Crystal & Space group & System & Method & Bulk modulus K [GPa] & lab value \\
\hline
nickelskutterudite (NiAs$_{3}$) & Im$\bar{3}$, no. 204 & - & DFT-r2SCAN & 104 & - \\
Hf2MoIn & Fm-3m & - & DFT-r2SCAN & 145 & - \\
Mn3SnC & Pm-3m & - & DFT-r2SCAN & 95 & - \\
Fe2P & P-62m & - & DFT-r2SCAN & 226 & bulk modulus = 165 GPa (powder) \\
MgGa & I4$_{1}$/a, no. 88 & - & DFT-PBEsol & 54 & - \\
Li$_{2}$TeS$_{3}$ & P2$_{1}$/c, no. 14 & - & r2SCAN+rVV10 & 29 & - \\
Ga2AlTe3 & C2/m & - & r2SCAN+rVV10 & 23 & - \\
Ag2GeS3 & Cmc21 & - & r2SCAN+rVV10 & 58 & - \\
Th$_{2}$C & Fd$\bar{3}$m, no. 227 & non-spin-polarized & DFT-r2SCAN & 57 & - \\
YCuSi & P6$_{3}$/mmc, no. 194 & - & DFT-r2SCAN & 101 & - \\
SbAsSe$_{3}$ & Pnma, no. 62 & - & r2SCAN+rVV10 & 32 & - \\
MgGa$_{2}$ & P6$_{3}$/mmc, no. 194 & - & DFT-r2SCAN & 61 & - \\
LaMg$_{3}$Ni & P2$_{1}$/m, no. 11 & - & DFT-r2SCAN & 46 & - \\
BaV$_{3}$O$_{8}$ & P2$_{1}$/m, no. 11 & - & r2SCAN+U+rVV10 & 77 & - \\
Fe$_{5}$NiB$_{2}$ & I4/mcm, no. 140 & - & DFT-r2SCAN & 191 & - \\
MnSc2O4 & Fd-3m & - & r2SCAN+U & 157 & - \\
MnBe3 & P4/mmm & - & DFT-r2SCAN & 123 & - \\
NaBC & P6$_{3}$/mmc, no. 194 & - & DFT-r2SCAN & 144 & - \\
Fe8Co2Cu & C2/m & - & DFT-r2SCAN & 180 & - \\
CdI2-type silicon(IV) sulfide & P$\bar{3}$m1, no. 164 & - & r2SCAN+rVV10 & 46 & - \\
Rh$_{4}$InAs$_{3}$ & Pm, no. 6 & - & DFT-r2SCAN & 158 & - \\
ZrVSi & P4/nmm, no. 129 & - & DFT-r2SCAN & 153 & - \\
vanadium hemicarbide & P$\bar{3}$m1, no. 164 & - & DFT-r2SCAN & 236 & - \\
inverse Heusler Mn$_{2}$CoSi & - & - & DFT-r2SCAN & 168 & - \\
Ruddlesden-Popper Ba$_{2}$RuO$_{4}$ & - & - & DFT-r2SCAN & 120 & - \\
Mg2ZnS3 & Cmc21 & - & r2SCAN+rVV10 & 67 & - \\
Cd$_{2}$MnI$_{6}$ & P$\bar{3}$1m, no. 162 & - & r2SCAN+U+rVV10 & 19 & - \\
cubic barium difluoride & - & - & DFT-r2SCAN & 61 & bulk modulus = 58.1 GPa (adiabatic) \\
WOsB4 & P-6m2 & - & DFT-r2SCAN & 335 & - \\
Ca$_{2}$Al$_{3}$Si & P6/mmm, no. 191 & - & DFT-r2SCAN & 50 & - \\
Fe$_{7}$Ti$_{3}$O$_{15}$ & Cc, no. 9 & - & r2SCAN+U & 194 & - \\
half-Heusler LiMgSb & - & - & DFT-r2SCAN & 38 & - \\